Within DFT (PBEsol), Ti4SiC2Sb [P-6m2] is found to have a lowest optical phonon frequency at Γ (imaginary shown as negative) of 95.10 cm⁻¹, an e-ph resistivity at 300 K (I ∥ ab) of 14.62 μΩ cm, a c-axis resistivity due to electron-phonon scattering at 300 K of 28.71 μΩ cm, an electron-phonon coupling strength λ of 0.362 and an electronic mean free path ℓ at 300 K of 6.801 nm.

As measured, unstrained CdS (P63mc) has a volume of 25.12 Å³/atom (diffraction). wurtzite CdS (-1% uniaxial strain along [1-100]) was studied in Stillinger-Weber (force field), where its average volume per atom equals 24.7 Å³/atom.